{"formula": "BaS2Sn", "sg": "R-3", "experiment": "BaS2Sn (monoclinic, P21/c): band gap = 2.4 eV, density = 4.6298 g/cm³ (from X-ray cell)", "xc": "HSE06", "calculated least direct gap [eV]": 3.07, "calculated band gap with spin-orbit coupling [eV]": 2.98, "density [g/cm³]": 4.09, "energy above competing phases [meV/atom]": 73}
{"formula": "graphite fluoride (CF)", "sg": "P-3m1", "xc": "HSE06", "calculated least direct gap [eV]": 4.69}
{"formula": "corundum-type V2O3", "sg": "R-3c", "experiment": "density = 4.87 g/cm³ (293 K); V2O3 (monoclinic, C2/c): optical gap = 0.66 eV (low-temperature insulating phase)", "xc": "r2SCANh", "calculated least direct gap [eV]": 1.51, "density [g/cm³]": 4.96}
{"formula": "HfO4Sr2", "sg": "P42/ncm", "xc": "HSE06", "calculated least direct gap [eV]": 5.49, "calculated band gap with spin-orbit coupling [eV]": 5.41}
{"formula": "Fe8Sb2O15", "sg": "R32", "xc": "r2SCAN+U", "calculated least direct gap [eV]": 2.37, "calculated band gap with spin-orbit coupling [eV]": 2.32}
{"formula": "PrSm2TaO7", "sg": "Cmcm", "xc": "PBE0", "remark": "4f levels left out", "calculated least direct gap [eV]": 5.92}
{"formula": "SiC", "sg": "Aem2", "experiment": "SiC (cubic, F-43m): smallest direct gap = 6.0 eV (300 K); SiC (phase not stated): density = 3.21 g/cm³ (platelets)", "xc": "HSE06", "calculated least direct gap [eV]": 3.23, "density [g/cm³]": 3.12, "energy above competing phases [meV/atom]": 116}
{"formula": "layered Li2MnO3", "experiment": "band gap = 2.17 eV (powder, diffuse reflectance)", "xc": "r2SCAN+U", "calculated least direct gap [eV]": 2.99}
{"formula": "CGdLi15O7", "sg": "Cm", "xc": "HSE06", "calculated least direct gap [eV]": 2.85}
{"formula": "BeMgP4Si2", "sg": "I-4", "xc": "HSE06", "calculated least direct gap [eV]": 1.96, "density [g/cm³]": 2.37}
{"formula": "BaO16P4Sb2", "sg": "R-3", "xc": "HSE06", "calculated least direct gap [eV]": 3.97, "calculated band gap with spin-orbit coupling [eV]": 3.72}
{"formula": "BiBTeO5", "sg": "P-1", "xc": "HSE06", "calculated least direct gap [eV]": 3.87, "calculated band gap with spin-orbit coupling [eV]": 3.55}
{"formula": "scheelite-type BaWO4", "sg": "I41/a", "experiment": "density = 6.4 g/cm³ (tetragonal)", "xc": "r2SCANh", "calculated least direct gap [eV]": 6.22, "calculated band gap with spin-orbit coupling [eV]": 6.12, "density [g/cm³]": 6.36, "energy above competing phases [meV/atom]": -92}
{"formula": "AgGeInS2Se2", "sg": "C2", "xc": "HSE06", "calculated least direct gap [eV]": 2.37}
{"formula": "Cl28Tl4UY7", "sg": "P1", "xc": "HSE06", "calculated least direct gap [eV]": 2.51, "calculated band gap with spin-orbit coupling [eV]": 2.27}
{"formula": "ZnRh4O8", "sg": "F-43m", "case": "no spin", "xc": "HSE06", "calculated least direct gap [eV]": 0.73, "density [g/cm³]": 6.47}